First-principles data

In experiments on CaTe (Fm-3m), the volume is 31.93 Å³/atom (diffraction). According to r2SCAN+rVV10, CaTe (space group P-6m2) (no spin) has a mean atomic volume of 32.7 Å³/atom.
According to optB86b-vdW, Li4PdPt3 (space group P-6m2) has a mean atomic volume of 13.7 Å³/atom.